Calculations on Ge1 Hf1 N8 Si4 [#6] with DFT-LDA yield an electron effective mass m* of 0.85 m₀. With DFT (PBE), we obtain for Cd2 Ga3 In1 O8 [#166] a calculated widest DOS gap near the Fermi level E$_F$ of 1.269 eV and a calculated gap between the highest occupied and lowest unoccupied levels of 1.269 eV. Calculations on a sheet of CdCl2-type NiI2 [R-3m] (2 layers) with DFT-LDA (remark: not the ground state) yield a net spin moment of 0.67 μB per atom. Calculations on the (110) surface of Mo2Cr [I4/mmm] (4.3 Å film) with DFT (PBE) (remark: doubtful) yield a density of states within about 0.2 eV of the Fermi energy of 1.128 states/eV per atom. Calculations on a (10$\bar{1}$0) slab of Al4 Ir2 Ni1 Ru1 [#166] (3.6 Å thick film) with DFT (PBEsol) yield an E$_{surf}$ of 2.62 J m⁻². Calculations on a neutral Co-on-Fe antisite in Sr2FeCoO6 [Fm-3m] (40-atom cell, from the pure elements) with DFT-LDA yield a defect formation enthalpy ΔH$_f$ of 1.55 eV. Calculations on a (110) slab of zinc-blende BP (20.9 Å thick film) with vdW-DF-C09 yield an ionization potential of 5.45 eV. Calculations on neutral H$_\text{i}$ in ordered InP$_{0.75}$Sb$_{0.25}$ [#215] (32-atom host supercell, chemical potentials taken from the elemental phases) with r2SCAN meta-GGA yield a defect formation enthalpy ΔH$_f$ of 1.45 eV. With PBEsol+D3, we obtain for Al3 Ga1 P1 Sb3 [#6] a hole conductivity effective mass (directional harmonic mean) of 0.196 m₀. Calculations on C1 N1 Nb1 W1 [#51] with DFT (PBEsol) yield a density of states within about 0.4 eV of the Fermi energy of 0.251 states/eV per atom. When Co (Fm-3m) is measured, the C44 is 92 GPa (298 K), the Poisson's ratio is 0.337 (β (fcc), 298 K) and the Debye temperature is 410 K (cubic). When Co (P63/mmc) is measured, the transverse speed of sound is 3.04 km/s (polycrystal). When Co (cubic close-packed (fcc), nanocrystalline, Fm-3m) is measured, the ordered moment is 1.8 μB (film, 21.6 nm, for Co, 300 K, SQUID magnetometry). When Co (hcp, P63/mmc) is measured, the longitudinal speed of sound is 5.73 km/s (293 K). Calculations on Co [Fm-3m] with optB88-vdW yield a C$_{44}$ of 140.1 GPa, a maximum site-projected spin moment of 1.597 μ_B, an isotropic Poisson ratio (VRH) of 0.306, a polycrystalline P-wave velocity of 6.172 km s⁻¹, a transverse wave speed c$_T$ in a polycrystalline solid of 3.263 km s⁻¹ and an elastic Debye temperature θ$_D$ of 490.7 K. Calculations on the (11-20) surface of Ti2PBr [P-6m2] (5.1 Å film) with SevenNet-l3i5 (machine-learned potential) yield an E$_{surf}$ of 0.80 J m⁻². Calculations on a neutral Pb vacancy (site 3 of 3) in Pb5S3Se2 [C2/m] (30-atom cell, from the pure elements) with r2SCAN meta-GGA yield a defect formation enthalpy ΔH$_f$ of 2.52 eV. Calculations on a (100) slab of Ir1 Rh5 [#12] (6.6 Å thick film) with RPBE yield a work function Φ of 4.65 eV. Calculations on a (001) slab of S phase (MgCuAl$_2$) (10.6 Å thick film) with r2SCAN meta-GGA yield a density of states within about 0.2 eV of the Fermi energy of 0.388 states/eV per atom. Calculations on neutral C$_\text{i}$ in trigonal Te [#154] (27-atom host supercell, chemical potentials taken from the elemental phases) with r2SCAN+D3(BJ) (remark: doubtful) yield a defect formation enthalpy ΔH$_f$ of 4.13 eV.